DFT results

[r2SCAN+U] CsNiCl3 (P63/mmc): volume per atom = 27.1 Å^3/atom; vs measured: volume 25.93 Å³/atom (100 K, diffraction)
[PBE] Sc4Rh (P21/c), no spin: volume per atom = 22.3 Å^3/atom
[r2SCAN] CdPdSm (P-62m, No. 189): volume per atom = 22.3 Å^3/atom
[r2SCAN+rVV10] cobalt hydroxide (Cmc2₁, No. 36): volume per atom = 7.7 Å^3/atom
[r2SCAN+rVV10] LiPt₂Zn (I4/mmm, No. 139): volume per atom = 13.4 Å^3/atom
[r2SCAN] AlAsMnO₃Sr₂ (P4/nmm, No. 129): volume per atom = 15.2 Å^3/atom
[r2SCAN+rVV10] AgCuF₆ (R-3, No. 148): volume per atom = 11.9 Å^3/atom
[PBE] LaMg₂Pd (Cmcm, No. 63): volume per atom = 24.0 Å^3/atom
[r2SCAN] Na2Au (Pnma): volume per atom = 26.4 Å^3/atom; vs measured: Na2Au (I4/mcm): volume 25.31 Å³/atom (diffraction)
[PBE] Gd2ZnIn (Fm-3m): volume per atom = 25.8 Å^3/atom
[r2SCAN] Cd₃Hg₄Sr₇ (P4/mmm, No. 123): volume per atom = 32.0 Å^3/atom
[r2SCAN] C14 FeBe2 (P63/mmc): volume per atom = 8.6 Å^3/atom; vs measured: volume 8.84 Å³/atom (diffraction)
[r2SCAN+U] BeCo2OF4 (I41/amd): volume per atom = 11.4 Å^3/atom
[r2SCAN] Hf3Ni3Zn3H2 (P-62m): volume per atom = 12.7 Å^3/atom
[r2SCAN] melilite-type Be₂O₇SiY₂: volume per atom = 10.5 Å^3/atom; vs measured: volume 10.50 Å³/atom (diffraction)
[r2SCAN] Tl2HgSnSe4 (I-42m): volume per atom = 29.0 Å^3/atom